{"formula": "awaruite (FeNi3)", "case": "(111)-oriented surface, 6.0 Å thick film", "xc": "LDA", "magnetic moment per atom [Bohr magnetons per atom]": 1.2}
{"formula": "Ga", "sg": "Cmce", "case": "neutral Ga vacancy, cell size N_atoms = 32", "xc": "MS2", "DOS near EF (about ±0.4 eV) [states/eV per atom]": 0.315}
{"formula": "D022 Al3Ti", "case": "neutral Ti-site vacancy, supercell size: 36 atoms, chemical potential limit: Al-rich", "xc": "GGA-PBEsol", "defect formation energy [eV]": 0.9}
{"formula": "Zn3Cd2MgO6", "sg": "C2", "case": "Sb-for-Cd substitution, with 12.5% antimony", "xc": "GGA-PBEsol", "computed maximum gap around the Fermi energy [eV]": 0.623, "computed energy of the lowest unoccupied state relative to the highest occupied state [eV]": 0.000}
{"formula": "(010)-oriented Al2InSb3 surface", "sg": "Imm2", "case": "20.2 Å thick film", "xc": "r²SCAN", "computed energy band gap [eV]": 0.8}
{"formula": "CuAu-type NiPt", "xc": "GGA-PBEsol", "lattice constant a [Å]": 2.680, "c-axis length [Å]": 3.546, "density [g/cc]": 16.54, "mean nearest-neighbor separation [Å]": 2.595, "separation of the closest pair of atoms [Å]": 2.595}
{"formula": "4H-SiC", "sg": "P63mc", "case": "(10-10) surface, 10.7 Å film, hydrogen-capped", "xc": "GGA-PBEsol", "E_vac − E_VBM [eV]": 5.0}
{"formula": "CuPt-ordered Ga0.5Al0.5As", "sg": "R3m", "case": "neutral As-site vacancy (next to 1 Al and 3 Ga), 28-atom supercell, referenced to the pure elements", "xc": "GGA-PBEsol", "defect formation energy [eV]": 3.4}
{"formula": "ScAlO3", "sg": "R32", "xc": "LDA", "volume per atom [A^3/atom]": 10, "measured": "ScAlO3 (Pnma): volume 9.30 Å³/atom (diffraction)"}
{"formula": "(11-20)-oriented 4H-ZnS surface", "case": "5.8 Å thick film", "xc": "RPBE", "remark": "doubtful: it includes the strain energy of another functional's geometry", "surface energy σ [J m⁻²]": 0.4}
{"formula": "(10-10)-oriented PbSi5C6 surface", "sg": "P31m", "case": "9.6 Å thick film", "xc": "GGA-PBE", "mean nearest-neighbor separation [Å]": 1.868, "film thickness (nucleus to nucleus) [Å]": 8.626, "separation of the closest pair of atoms [Å]": 1.766}
{"formula": "Cd4ZnTe5", "sg": "Imm2", "xc": "HSE06@PBE", "computed energy band gap [eV]": 1.3, "measured": "Cd0.8Zn0.2Te (alloy, F-43m): optical gap 1.57 eV (300 K, transmission cut-on energy, optical transmission)"}
{"formula": "GeBiSbTe4", "sg": "P21/m", "xc": "GLLB-SC", "me* [m0]": 0.14}
{"formula": "Pt", "case": "Pd at a substitutional site, site fraction 1/27", "xc": "GGA-PBE", "lattice constant a [Å]": 3.965, "average distance from the dopant site to its 12 nearest neighbors [Å]": 2.800, "change in cell volume per atom [%]": -0.094}
{"formula": "(110)-oriented ordered Ti0.5Zr0.5N surface", "sg": "P4/mmm", "case": "6.6 Å thick film", "xc": "r2SCAN+SOC", "remark": "doubtful", "DOS near EF (about ±0.2 eV) [states/eV per atom]": 0.432}
{"formula": "monoclinic HfO2", "sg": "P21/c", "case": "(010) surface, 7.7 Å film", "xc": "r²SCAN", "surface energy σ [J m⁻²]": 2.9}